First-principles data

Hf₂AuAl₃ [#166] by DFT-r2SCAN => volume 17.2 Å³/atom
CuSc5Se4 [I4/m] by DFT-r2SCAN => volume 20.1 Å³/atom
TiVWIr [#216] by DFT-r2SCAN => volume 14.5 Å³/atom
KCaBO3 [P63/mmc] by DFT-r2SCAN => volume 13.4 Å³/atom
YMg2Sn [P4/mmm] by DFT-r2SCAN => volume 23.9 Å³/atom
LaIn₂Ge [#123] by DFT-r2SCAN => volume 25.3 Å³/atom
K₃Sc₃TiS₈ [#166] by DFT-r2SCAN => volume 23.8 Å³/atom
Fe₃Cr₂Sn(PO₄)₆ [#1] by r2SCAN+U => volume 12.2 Å³/atom
NiPd2Te6 [C2/m] by r2SCAN+rVV10 => volume 23.9 Å³/atom
Y₂ScAg [#123] by DFT-r2SCAN => volume 26.8 Å³/atom
BiMnF5 [C2/c] by r2SCAN+U => volume 13.1 Å³/atom
MoMnAl₂ [#99] by DFT-r2SCAN => volume 13.6 Å³/atom
C₅H₁₄N₂O₇Se₂V [#4] by r2SCAN+rVV10 => volume 9.4 Å³/atom; vs lab value: volume = 9.72 Å³/atom (100 K, diffraction)
KTl₂SbI₆ [#146] by r2SCAN+rVV10 => volume 44.7 Å³/atom
Ta6W5Ru [Immm] by DFT-r2SCAN => volume 16.6 Å³/atom
La₂Ni₄In₃ [#64] by DFT-r2SCAN => volume 19.2 Å³/atom
KCu₇S₄ [#1] by DFT-r2SCAN => volume 16.3 Å³/atom
Y₂Fe₅Al₅ [#47] by DFT-r2SCAN => volume 16.2 Å³/atom
NiPt₆Si₂ [#12] by DFT-r2SCAN => volume 14.2 Å³/atom
MgRh₂Zn₂Ga₂ [#166] by DFT-r2SCAN => volume 14.9 Å³/atom
CdVF₆ [#2] by r2SCAN+U => volume 13.7 Å³/atom
C16H17NO [P21] by r2SCAN+rVV10 => volume 8.6 Å³/atom
Rb₂KPa₃S₈ [#160] by r2SCAN+rVV10 => volume 32.6 Å³/atom
AgSeF₆ [#149] by DFT-r2SCAN => volume 14.8 Å³/atom